First-principles data

## SrSc2TiO6 [R32]
DFT-PBEsol results
volume: 12.5 Å³ per atom

## CsKPtF6 [F-43m], [111] axis strained uniaxially by +3%
PET-MAD-S 1.6 (machine-learned potential) results
volume: 18.6 Å³ per atom

## FeCo2Pt [Cm], [001] axis strained uniaxially by +1.5%
EAM (force field) results
volume: 11.9 Å³ per atom

## CrWB2 [Amm2], +2.4% (100) biaxial strain
DFT (LDA) results
volume: 9.4 Å³ per atom

## tetragonal InTe [I4/mcm], -2.25% uniaxial strain along [110]
vdW-DF-C09 results
volume: 31.2 Å³ per atom
experiment: unstrained InTe (Fm-3m): volume 29.22 Å³/atom (diffraction)

## ZrHfO4 [P4/mmm], under 15 GPa
DFT-PBE results
volume: 10.4 Å³ per atom

## GdLaCu2Ge4 [Immm]
PBE+U results
volume: 19.7 Å³ per atom

## Fe6PtNi [P4/mmm], +2% (001) biaxial strain
DFT-PBEsol results
volume: 11.8 Å³ per atom